Li2KAsI6 (R-3) by MACE-MPA-0 (machine-learned potential) → elastic constant C44 3.48 GPa, ν (Hill average) 0.250, polycrystalline longitudinal sound velocity 2.053 km/s, polycrystalline transverse sound velocity 1.185 km/s, Debye temperature (elastic) 114.9 K
Co2Cu3 (R-3m) by DFT (r2SCAN) → crystallographic density D_x 9.186 g/cc, mean nearest-neighbour (NN) spacing 2.465 Å, a 2.498 Å, unit-cell parameter c 30.96 Å, mean Co-site bond distance (CN = 12) 2.490 Å
Fe2PdAl2B2 (Cmmm), -2.4% biaxial strain in the (001) plane by DFT (r2SCAN) → DOS within ~0.2 eV of E_F 0.292 states/eV per atom, spin polarisation of the electronic states near the Fermi level 11.60 %, largest single-site spin moment (m_max) 1.534 Bohr magnetons
Gd2BiO2 (I4/mmm), +1.5% [100]/[001] shear strain by DFT-PBEsol → calculated energy band gap 0.00 eV
V2Re7 (P-3m1), (0001) plane strained biaxially by -0.8% by PET-OMAD-S (machine-learned potential) → energy relative to the unstrained structure 2.916 meV atom⁻¹, average of the two in-plane principal stresses (tension taken as positive) -4.127 GPa
zinc telluride (ZnTe) (P4_2/mnm) by DFT (r2SCAN) → volume 30.0 Å^3/atom; vs expt.: ZnTe (F-43m): volume = 28.22 Å³/atom (diffraction)
VAu2 (C2/m) by DFT (r2SCAN) (remark: doubtful) → unit-cell parameter c 4.872 Å
L12 titanium trialuminide, (001) plane strained biaxially by -1.5% by DFT-PBEsol → DOS within ~0.2 eV of E_F 0.585 states/eV per atom, average electron speed at the Fermi level 5.188 10⁵ m/s, energy relative to the unstrained structure 5.531 meV atom⁻¹, average of the two in-plane principal stresses (tension taken as positive) -3.623 GPa
SbO2IF8 (P2_1/c), 8 GPa by r²SCAN+D3(BJ) → a 5.067 Å, b-axis lattice constant 9.222 Å, unit-cell parameter c 11.56 Å, crystallographic density D_x 5.392 g/cc, mean nearest-neighbour (NN) spacing 1.829 Å, shortest F nearest-neighbour distance 1.813 Å; vs expt.: SbO2IF8 (P21/c): a = 5.72, b = 9.96, c = 12.56 Å (single crystal, single-crystal X-ray diffraction, on the paper's own axes)
CrPd3Rh5 (Imm2) by SevenNet-l3i5 (machine-learned potential) → G_Hill 63.73 GPa, polycrystalline Young's modulus (Hill) 173.5 GPa, ν (Hill average) 0.361, polycrystalline longitudinal sound velocity 5.103 km/s, polycrystalline transverse sound velocity 2.377 km/s, Debye temperature (elastic) 326.9 K
PtCoGeSi (P4mm) by rSCAN → volume 13.6 Å^3/atom
TaGe2 (C2/m) by DFT (r2SCAN) → volume 17.8 Å^3/atom; vs expt.: TaGe2 (P6222): volume = 15.79 Å³/atom (diffraction)
NbPdSi (Pnma), -2.4% biaxial strain in the (010) plane by DFT (r2SCAN) (remark: doubtful: the average over energy may be far from the value at the Fermi level itself, and can even change the other way) → DOS within ~0.4 eV of E_F 0.528 states/eV per atom
Nb2WCo5Ni4 (Pmm2) by vdW-DF-C09 → net spin moment 0.00 μB per atom
Li5BiO5 (C2/m) by MACE-MPA-0 (machine-learned potential) (remark: without LO-TO splitting) → highest phonon wavenumber at q = 0 (without LO–TO splitting) 602 cm^-1
CoNi4Al5 (P3m1), (0001) plane strained biaxially by -1.2% by DFT-PBEsol → a 2.679 Å, unit-cell parameter c 19.75 Å, crystallographic density D_x 5.796 g/cc, mean nearest-neighbour (NN) spacing 2.419 Å, shortest Al nearest-neighbour distance 2.401 Å, maximum first-shell Al–neighbour separation r_max 2.813 Å
Fe2Co3MnNi2 (Cmmm) by hybrid DFT (HSE06) (remark: not the ground state) → calculated energy band gap 0.00 eV
Pd3Au2AgPb2 (Amm2) by MS-B86bl (remark: doubtful: it includes the strain energy of another functional's geometry) → ΔE_f -0.08 eV per atom
Ir6GaAl5 (Cmmm) by DFT (r2SCAN) → crystallographic density D_x 13.94 g/cc, mean nearest-neighbour (NN) spacing 2.590 Å, a 4.241 Å, b-axis lattice constant 12.73 Å, unit-cell parameter c 5.991 Å, mean Ir-site bond distance (CN = 8) 2.597 Å
Co3CuAl4 (P2/m) by mBEEF → ΔE_f -0.46 eV per atom
FeMnS3 (P21/m) by DFT-PBEsol → mean Fe-site bond distance (CN = 6) 2.284 Å
MgGa2GeN4 (Pmm2) by DFT-PBEsol → average electron effective mass 0.18 m₀
ZrSb2O6F2 (P-3m1) by mBJ → average electron effective mass 0.63 m₀
barium manganese tungstate (Ba2MnWO6) (I4/mmm) by hybrid DFT (HSE06) (remark: not the ground state) → largest single-site spin moment (m_max) 4.432 Bohr magnetons; vs expt.: Ba2MnWO6 (Fm-3m): ordered moment = 4.5 μB (for Mn, give or take 0.1, at 2 K, by neutron diffraction, on a powder)